{"compound": "TaNbN2", "space_group": "P4/mmm", "method": "PBE", "cell volume per atom [Å³ per atom]": 10.7}
{"compound": "Bi2 Te1", "space_group": "P4/nmm, no. 129", "method": "rev-vdW-DF2", "cell volume per atom [Å³ per atom]": 31.5}
{"compound": "D022 VNi3", "method": "PBEsol", "cell volume per atom [Å³ per atom]": 10.8, "measured": "volume 11.31 Å³/atom (diffraction)"}
{"compound": "Ga2AsBi", "space_group": "P-4m2", "system": "-2.25% biaxial strain in the (110) plane", "method": "PBE+D3(BJ)", "cell volume per atom [Å³ per atom]": 26.7}
{"compound": "Be3 Cd1 Se1 Te3", "space_group": "Pmm2, no. 25", "method": "PBEsol", "cell volume per atom [Å³ per atom]": 23.4}
{"compound": "zinc-blende GaAs", "space_group": "F-43m", "method": "GFN1-xTB (tight binding)", "cell volume per atom [Å³ per atom]": 24.1, "measured": "volume 22.59 Å³/atom (diffraction)"}
{"compound": "Cl6 Rb2 W1", "space_group": "Fm-3m, no. 225", "method": "PET-OMat-S (machine-learned potential)", "cell volume per atom [Å³ per atom]": 30.1, "measured": "volume 27.42 Å³/atom (293 K, diffraction)"}
{"compound": "As2 Ge2 Te5", "space_group": "P-3m1, no. 164", "method": "rev-vdW-DF2", "cell volume per atom [Å³ per atom]": 27.6}